Calculated properties

Experiment gives TiO2 (anatase, I41/amd) an ionisation energy of 7.3 eV (valence band maximum relative to vacuum).
Q: What does DFT-r2SCAN give for a (110) slab of anatase titanium dioxide (film 6.7 angstroms in thickness)?
A: The ionization potential is 6.81 eV.

When Ge1 Te4 Zr1 (Cmc21) is measured, the volume is 29.04 Å³/atom (150 K, diffraction).
Task: estimate the MACE-MPA-0 (machine-learned potential) result for Ge1 Te4 Zr1 (Cmc2_1).
Answer: volume 33.2 Å³ per atom

Q: What does DFT-PBEsol give for a (11-20) slab of RhCo intermetallic (P-6m2) (film 5.2 angstroms in thickness)?
A: The work function is 4.66 eV.

Q: What does SevenNet-l3i5 (machine-learned potential) give for BiSb5As6 (Cm)?
A: The shear modulus (Hill average) is 12.22 GPa, the Young's modulus (Hill average) is 31.84 GPa, the highest zone-centre vibration of the computed cell is 204.5 cm⁻¹ and the energy of mixing from SbAs and BiAs in the C2/m structure is 0.985 meV/atom.

Q: What does DFT-r2SCAN give for Bi1 Sb1 Te3 (C2/m)?
A: The density of states within about 0.4 eV of the Fermi level is 0.186 states/eV per atom.

Task: estimate the SevenNet-0 (machine-learned potential) result for a neutral Sc vacancy in Lu3ScS4 (Pm-3m) (32-atom cell, from the pure elements).
Answer: formation energy 0.63 eV

Q: What does DFT-PBEsol give for the (001) surface of B20 RhGe (P213) (4.9 Å film)?
A: The surface energy is 1.30 J/m².

Task: estimate the PET-OMat-S (machine-learned potential) result for Cd4Se2STe (Amm2).
Answer: bulk modulus 43 GPa

Q: What does DFT-PBEsol give for a neutral vacant germanium site in ruthenium palladium nickel germanide RuPd2NiGe2 (P-4m2) (24-atom cell, chemical potentials of the pure elements)?
A: The formation energy is 2.96 eV.

Task: estimate the rSCAN result for ordered Zn0.5Cd0.5O (P4/mmm) (remark: doubtful: it includes the strain energy of another functional's geometry).
Answer: energy of mixing from CdO and ZnO in the Fm-3m structure 117.0 meV/atom

Task: estimate the PBE+D3(BJ) result for iodine incorporated on the selenium sublattice (next to 1 Pt and 2 Sn) in Pt1 S2 Se2 Sn1 (Pm) (site fraction 1/8).
Answer: substitution energy 0.15 eV

Q: What does DFT-PBE give for aluminum incorporated on the cadmium sublattice (next to 3 Se and 1 Te) in ordered CdSe0.5Te0.5 (R3m) (site fraction 1/14)?
A: The calculated gap between filled and empty levels is 0.000 eV.

Task: estimate the rev-vdW-DF2 result for a sheet of PbSiAsSb (R3m) (1 layer).
Answer: cleavage energy 0.19 J/m²

Task: estimate the WC result for a two-dimensional (2D) nanosheet of cobalt(II) bromide.
Answer: electron affinity 5.75 eV

Task: estimate the DFT-r2SCAN result for a (010) slab of Cr1 Ge2 Si2 W1 (Amm2) (film 9.1 angstroms in thickness) (remark: doubtful).
Answer: density of states within about 0.2 eV of the Fermi level 0.669 states/eV per atom

Task: estimate the DFT-r2SCAN result for a neutral vacant hafnium site in zinc hafnium tin oxide Zn2HfSnO6 (R3) (40-atom cell, chemical potentials of the pure elements) (remark: doubtful: it includes the strain energy of another functional's geometry).
Answer: formation energy 17.17 eV